Simulation summary

HSE06 gives LuO<sub>4</sub>W (space group Cmmm, orthorhombic) a volume per atom of 12.5 Å^3/atom. r²SCAN predicts that As<sub>4</sub>CdCuGe<sub>2</sub> (space group I-4, tetragonal) has a volume per atom of 23.2 Å^3/atom. LDA predicts that AgBaPb<sub>6</sub> (space group P4/mmm, tetragonal) has a volume per atom of 31.8 Å^3/atom. SevenNet-l3i5 (machine-learned potential) gives Au<sub>3</sub>BiO<sub>6</sub> (space group Cmmm, orthorhombic) a volume per atom of 14.5 Å^3/atom. SevenNet-l3i5 (machine-learned potential) gives As<sub>2</sub>Ca<sub>3</sub>Cr<sub>2</sub>O<sub>5</sub>Sc<sub>2</sub> (space group I4/mmm, tetragonal) a volume per atom of 16.3 Å^3/atom. PBEsol predicts that ThCuNO (space group P4/nmm) has a volume per atom of 12.6 Å^3/atom. r²SCAN predicts that Pb<sub>5</sub>Se<sub>2</sub>Sn<sub>2</sub>Te<sub>5</sub> (space group R3m, rhombohedral) (1 GPa) has a volume per atom of 31.9 Å^3/atom. MACE-MPA-0 (machine-learned potential) gives Mo<sub>5</sub>TaTi<sub>2</sub> (space group P4/mmm, tetragonal) a volume per atom of 16.1 Å^3/atom. MACE-MPA-0 (machine-learned potential) predicts that Fe<sub>2</sub>Ga<sub>2</sub>Ir<sub>2</sub>TaZr (space group P-4m2, tetragonal) has a volume per atom of 14.8 Å^3/atom. MACE-MPA-0 (machine-learned potential) gives Hf<sub>8</sub>Ta (space group I4/mmm, tetragonal) a volume per atom of 21.8 Å^3/atom. PBEsol predicts that MoRu4Co3 (space group Cmm2) (at 1.5 GPa) has a volume per atom of 12.3 Å^3/atom. rev-vdW-DF2 gives SO2 (space group Aea2) (at 1 GPa) a volume per atom of 16.0 Å^3/atom. Measurements on SO2 (Aea2) at ambient pressure find a volume of 18.45 Å³/atom (143 K, diffraction). LDA predicts that CoPt4 (space group I4/mmm) (+1.6% biaxial strain in the (001) plane) has a volume per atom of 14.0 Å^3/atom. PBEsol predicts that F<sub>4</sub>La<sub>2</sub>S<sub>2</sub>Sr (space group I4/mmm, tetragonal) has a volume per atom of 17.6 Å^3/atom. Stillinger-Weber (force field) predicts that CdS (space group P3<sub>1</sub>21, trigonal) (remark: doubtful) has a volume per atom of 24.3 Å^3/atom. Experimentally, CdS (F-43m) has a volume of 24.81 Å³/atom (diffraction). r²SCAN+D3(BJ) predicts that HfS<sub>6</sub>TaZr (space group R3, rhombohedral) has a volume per atom of 21.2 Å^3/atom. HSE06 predicts that AgBr<sub>6</sub>RbSi (space group P312, trigonal) has a volume per atom of 35.6 Å^3/atom. MACE-MPA-0 (machine-learned potential) predicts that NiPdZr<sub>2</sub> (space group Pmc2<sub>1</sub>, orthorhombic) has a volume per atom of 18.1 Å^3/atom. PBEsol gives Zn4O3S (space group I-42m) (-1.6% uniaxial strain along [110]) a volume per atom of 13.3 Å^3/atom. PBEsol gives Nb8Co (space group Fmmm) (at 4 GPa) a volume per atom of 16.3 Å^3/atom. r²SCAN gives CsPbH (space group P21/m) a volume per atom of 36.0 Å^3/atom. PBEsol predicts that Al<sub>4</sub>GaNP<sub>4</sub> (space group Imm2, orthorhombic) has a volume per atom of 18.1 Å^3/atom. SCAN+rVV10 predicts that BaHfP<sub>2</sub> (space group R-3m, rhombohedral) has a volume per atom of 24.1 Å^3/atom. rVV10 gives C<sub>4</sub>H<sub>8</sub>N<sub>12</sub>S<sub>6</sub> (space group P2<sub>1</sub>/c, monoclinic) a volume per atom of 12.5 Å^3/atom.